{"compound": "Ba2La2ZnW2O12", "space_group": "R-3", "system": "Ta substituting for W, 1 in 4", "method": "PBE0", "calculated maximum bandgap in the neighbourhood of the Fermi energy [eV]": 4.230, "calculated energy separation between the highest filled and lowest empty states [eV]": 0.000, "total spin magnetic moment of the cell [μB]": 1, "maximum atom-resolved spin moment [μB]": 0.178, "experimental value": "undoped Ba2La2ZnW2O12 (R-3): band gap 3.75 eV (powder, diffuse reflectance)"}
{"compound": "Co7Ti4Ge6", "space_group": "Im-3m, cubic", "system": "Re_Ti, 1/8 substitution", "method": "DFT-r2SCAN", "density of states within about 0.4 eV of the Fermi energy [states/eV per atom]": 0.754}
{"compound": "CuZr2 (110) surface", "space_group": "I4/mmm, tetragonal", "system": "film thickness 11.3 Å", "method": "EAM (force field)", "surface energy [J/m²]": 1.27}
{"compound": "ordered Y2AgIn0.5Ga0.5 (11-20) surface", "space_group": "R-3m, rhombohedral", "system": "film thickness 5.1 Å", "method": "DFT (LDA)", "electron work function [eV]": 3.74}
{"compound": "SrNiO3 (strontium nickelate)", "space_group": "P63mc, hexagonal", "system": "(10-10)-oriented surface, film thickness 18.5 Å", "method": "LDA+U", "remark": "doubtful: it includes the strain energy of another functional's geometry", "surface energy [J/m²]": 0.91}
{"compound": "Bi4Sb2Se4Te5", "space_group": "Cm", "system": "sheet, 2 layers", "method": "r2SCAN+rVV10", "remark": "doubtful", "ionization energy [eV]": 5.25}
{"compound": "TaRuCo", "space_group": "P63/mmc", "method": "DFT-r2SCAN", "C33 [GPa]": 487.8, "C44 [GPa]": 77.48, "VRH Poisson's ratio": 0.318, "longitudinal wave velocity of the polycrystalline aggregate [km/s]": 5.589, "polycrystalline shear wave velocity [km/s]": 2.887, "θD from the mean sound velocity [K]": 403.1}
{"compound": "ordered MgS0.5Se0.5 (110) surface", "space_group": "I-42d, tetragonal", "system": "film thickness 12.3 Å", "method": "HISS", "calculated energy gap [eV]": 4.36}